First-principles data

1. cubic NaTl2Tm [Fm-3m]: PBEsol, at 300 K with vibrations mean atomic volume at room temperature from the PBEsol functional with lattice vibrations 25.53 Å³/atom
2. trigonal Ga3LiPd2 [P-3m1]: PBEsol, at 300 K with vibrations mean atomic volume at room temperature from the PBEsol functional with lattice vibrations 14.48 Å³/atom
3. B2 CdHo: PBEsol, at 300 K with vibrations mean atomic volume at room temperature from the PBEsol functional with lattice vibrations 24.82 Å³/atom
4. trigonal BaSi8 [P-3m1]: PBEsol, at 300 K with vibrations mean atomic volume at room temperature from the PBEsol functional with lattice vibrations 21.87 Å³/atom
5. trigonal Bi2Na3Nd [P-3m1]: PBEsol, at 300 K with vibrations mean atomic volume at room temperature from the PBEsol functional with lattice vibrations 29.09 Å³/atom
6. rhombohedral Mg2Mo5N9Zn2 [R3m]: PBEsol, at 300 K with vibrations mean atomic volume at room temperature from the PBEsol functional with lattice vibrations 9.93 Å³/atom
7. tetragonal Ga8Ir4LaRu4 [I4/mmm]: PBEsol, at 300 K with vibrations mean atomic volume at room temperature from the PBEsol functional with lattice vibrations 15.21 Å³/atom
8. orthorhombic BeO6Si2Zn [C222]: PBEsol, at 300 K with vibrations mean atomic volume at room temperature from the PBEsol functional with lattice vibrations 12.46 Å³/atom
9. hexagonal Hf2Ir3NZr3 [P6_3/mcm]: PBEsol, at 300 K with vibrations mean atomic volume at room temperature from the PBEsol functional with lattice vibrations 16.77 Å³/atom
10. PuCr2B6 [Immm]: PBEsol, at 300 K with vibrations mean atomic volume at room temperature from the PBEsol functional with lattice vibrations 8.94 Å³/atom
11. tetragonal N6Pr3Ta2 [I4/mmm]: PBEsol, at 300 K with vibrations mean atomic volume at room temperature from the PBEsol functional with lattice vibrations 14.78 Å³/atom
12. orthorhombic erbium monosilicide [Cmcm]: PBEsol, at 300 K with vibrations mean atomic volume at room temperature from the PBEsol functional with lattice vibrations 20.51 Å³/atom; vs experiment: volume = 20.52 Å³/atom (diffraction)
13. hexagonal As3Cs2Mo3 [P-6m2]: PBEsol, at 300 K with vibrations mean atomic volume at room temperature from the PBEsol functional with lattice vibrations 27.83 Å³/atom
14. antiperovskite NNi3Zn: PBEsol, at 300 K with vibrations mean atomic volume at room temperature from the PBEsol functional with lattice vibrations 10.34 Å³/atom
15. BaTa2O6 [Pbam]: PBEsol, at 300 K with vibrations mean atomic volume at room temperature from the PBEsol functional with lattice vibrations 13.83 Å³/atom
16. orthorhombic NiP3Si4 [Pmm2]: PBEsol, at 300 K with vibrations mean atomic volume at room temperature from the PBEsol functional with lattice vibrations 17.86 Å³/atom